{"formula": "YLa₃O₆", "sg": "Cm", "case": "biaxially strained by +1% in the (001) plane", "xc": "DFT (PBEsol)", "lattice constant a [Å]": 13.76, "lattice constant b [Å]": 3.897, "lattice constant c [Å]": 6.593, "density [g/cm³]": 6.444, "mean distance to the nearest neighbour [Å]": 2.331, "shortest distance from Y to its first shell of neighbours [Å]": 2.205}
{"formula": "CsICl2", "sg": "R-3m", "case": "+4.5% shear strain between [0001] and [1-100]", "xc": "MACE-MPA-0 (machine-learned potential)", "lowest optical phonon at the zone centre (negative if imaginary) [cm⁻¹]": 24.47}
{"formula": "SnZnO₂", "sg": "P4/nmm", "xc": "DFT (LDA)", "formation energy [eV/atom]": -1.30}
{"formula": "Sn₃Pb₂CaO₉", "sg": "P4mm", "xc": "DFT (PBEsol)", "mean electron effective mass [m_e]": 0.25}
{"formula": "HfZrN2", "sg": "R-3m", "case": "-0.75% biaxial strain in the (0001) plane", "xc": "DFT (PBEsol)", "density of states within about 0.2 eV of the Fermi level [states/eV per atom]": 0.304, "mean Fermi velocity [10⁵ m/s]": 8.601, "energy relative to the unstrained cell [meV/atom]": 1.980, "mean in-plane stress, positive in tension [GPa]": -3.706}
{"formula": "MoSeTe", "sg": "P6̄m2", "xc": "optB88-vdW", "formation energy [eV/atom]": -0.43}
{"formula": "4H-ZnS", "case": "initially P63mc", "xc": "Stillinger-Weber (force field)", "volume [Å³/atom]": 19.7, "lab value": "volume 19.81 Å³/atom (4-layer polytype, diffraction)"}
{"formula": "Pb₂RbI₅", "sg": "I4/mcm", "case": "biaxially strained by +0.75% in the (110) plane", "xc": "PET-MAD-S 1.6 (machine-learned potential)", "volume [Å³/atom]": 41.0}